Al4MgAs4Se (R3m, #160) by HSE06 => ρ 3.602 g cm⁻³, mean nearest-neighbour (NN) spacing 2.464 Å, lattice constant a 4.038 Å, c lattice constant 50.03 Å, ⟨d⟩ from the Mg site to its 4 NNs 2.568 Å
KNbSe2 (P63/mmc) by r2SCAN => ρ 5.247 g cm⁻³, mean nearest-neighbour (NN) spacing 2.783 Å, lattice constant a 3.612 Å, c lattice constant 16.24 Å, ⟨d⟩ from the Se site to its 3 NNs 2.642 Å [observed: a = 3.48, c = 17.04 Å (diffraction)]
AlTaC2 (P4/mmm, #123) by PBEsol => ρ 9.295 g cm⁻³, mean nearest-neighbour (NN) spacing 2.176 Å, lattice constant a 3.077 Å, c lattice constant 4.376 Å, ⟨d⟩ from the Ta site to its 6 NNs 2.180 Å
RbSnH2 (C2) by r2SCAN => ρ 2.917 g cm⁻³, mean nearest-neighbour (NN) spacing 2.074 Å, lattice constant a 12.75 Å, length of lattice vector b 5.536 Å, c lattice constant 8.749 Å, β angle of the conventional unit cell 130.5 degrees
LaIn2Al (P4/mmm) by r2SCAN => ρ 6.450 g cm⁻³, mean nearest-neighbour (NN) spacing 3.281 Å, lattice constant a 4.641 Å, c lattice constant 4.728 Å, ⟨d⟩ from the La site to its 12 NNs 3.302 Å
Bi2Sn2Te5 (Cm, #8) by r2SCAN => ρ 6.728 g cm⁻³, mean nearest-neighbour (NN) spacing 2.999 Å, lattice constant a 14.17 Å, length of lattice vector b 6.325 Å, c lattice constant 10.01 Å, β angle of the conventional unit cell 134.6 degrees
Cu2LuYTe4 (P2/m, #10) by r2SCAN => ρ 6.730 g cm⁻³, mean nearest-neighbour (NN) spacing 2.708 Å, lattice constant a 6.910 Å, length of lattice vector b 4.308 Å, c lattice constant 7.478 Å, β angle of the conventional unit cell 92.41 degrees
ordered Hf0.75Zr0.25N (Pmmm, #47) by r2SCAN => ρ 12.10 g cm⁻³, mean nearest-neighbour (NN) spacing 2.254 Å, lattice constant a 3.207 Å, length of lattice vector b 4.542 Å, c lattice constant 6.430 Å, ⟨d⟩ from the Zr site to its 6 NNs 2.294 Å